Computed values

Cu6MgAl intermetallic (P-6m2), on the lattice of Cu6ZnAl
functional: DFT (r2SCAN)
electronic DOS in a window of about ±0.2 eV centered on the Fermi energy: 0.305 states/eV per atom

ScAl5N6 (P-4m2), -0.8% biaxial strain in the (110) plane
functional: MS1
strain energy per atom: 1.288 meV/atom
mean biaxial stress (tension positive): -2.077 GPa

C49 titanium disilicide
functional: DFT-PBEsol
lowest zone-center optical phonon frequency (negative if imaginary): 196.9 cm-1

AlInS2Se (Cc)
functional: TASK
remark: doubtful
reciprocal of the direction-averaged inverse hole effective mass: 2.806 m₀

Cd3Sc3As3SeS2 (Cm)
functional: DFT (r2SCAN)
V/N: 27.4 A^3/atom

Li4HfS4 (lithium hafnium sulfide) (I-42m)
functional: optB88-vdW
elastic stiffness c13: 17.74 GPa
elastic stiffness c33: 29.40 GPa
elastic stiffness c44: 11.93 GPa
polycrystalline Poisson's ratio ν (Hill average): 0.275
aggregate compressional wave velocity VP: 3.962 km s⁻¹
transverse wave speed cT in a polycrystalline solid: 2.208 km s⁻¹

stannite copper cadmium germanium sulfide
functional: hybrid DFT (HSE06)
theoretical minimum vertical band gap: 1.664 eV
reciprocal of the direction-averaged inverse hole effective mass: 0.422 m₀
experiment: Cu2CdGeS4 (Pmn21): band gap 2.04 eV (powder, external quantum efficiency edge)

CaFeS2O8 (C2/m)
functional: hybrid DFT (HSE06)
net magnetic moment μ: 0.33 Bohr magnetons per atom

Sr3CaRuN4 (strontium calcium ruthenium nitride) (P1)
functional: DFT (r2SCAN)
crystallographic density Dx: 4.822 g cm⁻³
avg. NN distance rNN: 2.180 Å
a: 6.435 Å
b-axis lattice constant: 6.806 Å
c: 8.557 Å
mean Ca–neighbor distance (4 nearest neighbors): 2.425 Å

YAlO3 (P3m1)
functional: GAM
V/N: 13.2 A^3/atom
experiment: YAlO3 (P63/mmc): volume 12.34 Å³/atom (diffraction)

Cd3HgS2Te2 (R3m)
functional: DFT-PBEsol
elastic stiffness c44: 12.12 GPa
polycrystalline Poisson's ratio ν (Hill average): 0.364
aggregate compressional wave velocity VP: 3.338 km s⁻¹
transverse wave speed cT in a polycrystalline solid: 1.544 km s⁻¹
θD from the mean sound velocity: 167.8 K

NbV2C (niobium vanadium carbide) (Cmcm)
functional: DFT (r2SCAN)
ΔHf: -0.45 eV atom⁻¹

GaAlPAs (R3m)
functional: DFT (r2SCAN)
elastic stiffness c33: 166.6 GPa
elastic stiffness c44: 44.66 GPa
polycrystalline Poisson's ratio ν (Hill average): 0.245
Vickers hardness HV from an empirical formula: 7.546 GPa
aggregate compressional wave velocity VP: 6.156 km s⁻¹
transverse wave speed cT in a polycrystalline solid: 3.579 km s⁻¹

Pd3S2 (palladium sulfide) (R32)
functional: HISS
remark: without LO-TO splitting
highest Γ-point phonon frequency: 284 cm-1

Co2Ni4Pt3 (C2/m)
functional: DFT-PBEsol
net magnetic moment μ: 0.80 Bohr magnetons per atom

SrYCuS3 (strontium yttrium copper sulfide) (Cmcm)
functional: DFT (r2SCAN)
average electron effective mass: 0.65 m₀